Simulation summary

[r2SCAN] orthorhombic Bi1 In1 S5 Sr2 [Cmc2₁]: ε(0) = 27.1
[PBEsol] LaBiO2Te [I4mm] (remark: doubtful): ε(0) = 58.1
[PBEsol] BaZnPt2O6 [Amm2] (remark: doubtful): ε(0) = 15.0
[r2SCAN] cubic Be1 Mg3 S4 [P4̄3m]: ε(0) = 6.9
[PBEsol] rhombohedral Bi2 Se3 [R3̄c] (remark: doubtful): ε(0) = 69.9 [experiment: Bi2 Se3 (rhombohedral tetradymite, R-3m): static permittivity = 113 (in the basal plane)]
[r2SCAN] AgAlSiTeSe3 [P1]: ε(0) = 9.0
[r2SCAN] hexagonal Ca1 Cd1 O1 Te1 [P6₃mc] (remark: doubtful): ε(0) = 14.0
[PBEsol] trigonal Ba1 O8 P2 Ti1 [P3̄m1]: ε(0) = 17.5
[PBEsol] orthorhombic S4 Sn1 Ti1 [P222₁]: ε(0) = 12.0
[r2SCAN] tetragonal Cd3 Mg2 Te5 [I4̄m2]: ε(0) = 9.1
[PBEsol] orthorhombic O3 Y2 [Pbcn]: ε(0) = 19.3 [experiment: O3 Y2 (Ia-3): static permittivity = 15 (approximate value)]
[r2SCAN] Li2Ga2S3Se [C2], +4.5% shear strain between [001] and [010]: ε(0) = 7.6
[r2SCAN] tetragonal Be2 Hg1 Se4 Zn1 [I4̄]: ε(0) = 11.1
[PBEsol] orthorhombic Cs1 F4 Li1 Rb2 [Imm2]: ε(0) = 8.6
[r2SCAN] Sr3Al2As4 [C2/c], +0.75% biaxial strain in the (100) plane: ε(0) = 15.9
[r2SCAN] MgCdSe2 [Pc]: ε(0) = 9.7
[r2SCAN] tetragonal As1 Cd1 Na1 O4 [I4̄]: ε(0) = 5.6
[PBEsol] rhombohedral NaH₃N₃C₃O₃Cl [R3m], -2.25% biaxial strain in the (0001) plane, other dimensions held: ε(0) = 4.3
[r2SCAN] tetragonal Ag1 Al1 S4 Sn1 [I4̄], on the lattice of AgAlSnSe4: ε(0) = 8.8
[PBEsol] YScIn2N4 [R-3m]: ε(0) = 43.6
[r2SCAN] trigonal As1 N1 O1 [P3₂], on the lattice of PNO: ε(0) = 8.9
[PBEsol] trigonal Mg3 O8 Sn2 Zn1 [P3̄m1]: ε(0) = 17.2
[r2SCAN] cubic Co4 Ge4 Nb1 Ta3 [P4̄3m]: ε(0) = 28.5
[PBEsol] monoclinic Cd2 Mg2 S1 Te3 [Cm], at 1.5 GPa (remark: doubtful): ε(0) = 9.2
[r2SCAN] tetragonal Mg5 Se1 Te4 [I4̄m2]: ε(0) = 7.2
[r2SCAN] tetragonal Cd1 Mg2 Te4 Zn1 [P4̄2m]: ε(0) = 8.9
[r2SCAN] BeZn3Se4 [Pm], +1.6% biaxial strain in the (010) plane: ε(0) = 9.2
[r2SCAN] beta-NbNO, +1.5% biaxial strain in the (010) plane, other dimensions held: ε(0) = 30.6
[PBEsol] CdSiF6 [Fm-3m]: ε(0) = 4.9
[PBEsol] NaInSTe [Cc]: ε(0) = 9.5
[r2SCAN] rhombohedral Ca2 La1 Nb1 O6 [R3]: ε(0) = 21.1 [experiment: Ca(La0.5Nb0.5)O3 (alloy, perovskite, P21/c): static permittivity = 23 (ceramic, microwave frequency)]
[PBEsol] orthorhombic Br3 In2 Na1 [Immm]: ε(0) = 18.9